Computed values

According to HSEsol, alpha-sodium metavanadate has a calculated direct band gap of 5.06 eV. Experiment gives it a band gap of 3.1 eV (powder, 295 K, diffuse reflectance). At the BEEF-vdW level, ZnEu2Ge2OS6 [P-421m, #113] shows a spin magnetic moment of Eu of 6.81 μ_B. According to rev-vdW-DF2, nickel niobate [Pbcn, #60] has a spin magnetic moment of Ni of 1.51 μ_B. At the MS2 level, SmNaP2S6 [P21/c, #14] shows a lattice constant a of 11.812 Å, a cell parameter along the b axis of 7.329 Å, a cell parameter along the c axis of 11.111 Å and a unit-cell angle β of 112.60 deg. According to rVV10, cesium tetrachloromercurate [Pnma, #62] has a lattice constant a of 9.914 Å, a cell parameter along the b axis of 7.452 Å and a cell parameter along the c axis of 13.144 Å. When Cs2HgCl4 (Pnma) is measured, a = 9.789, b = 7.541, c = 13.418 Å (diffraction, on the paper's own axes). According to LAK, C11b molybdenum disilicide has a shear modulus (isotropic average) of 192 GPa, an effective isotropic Young modulus Y of 445 GPa, an isotropic Poisson ratio ν of 0.155, an elastic constant C11 of 415 GPa, an elastic constant C12 of 111 GPa and an elastic constant C13 of 88.7 GPa. Experimentally, it has a shear modulus of 166.5 GPa (tetragonal, sample density 6.041 g/cm3, about 97% dense), a Young's modulus of 406.9 GPa (ceramic, sintered, about 5% porosity), a Poisson's ratio of 0.167 (tetragonal, sample density 6.041 g/cm3, about 97% dense), a C11 of 410 GPa (C11b, single crystal, 0 K values), a C12 of 115 GPa (C11b, single crystal, 0 K values) and a C13 of 83.8 GPa. At the HSEsol level, copper metaborate [I-42d, #122] shows an ε_inf of 3.18. According to r2SCAN meta-GGA, rhenium(VII) oxide [P212121, #19] has a cohesive energy E_coh of 5.46 eV per atom. In the lab, it shows a cohesive energy of 5.2299 eV per atom (rhombic, 0 K).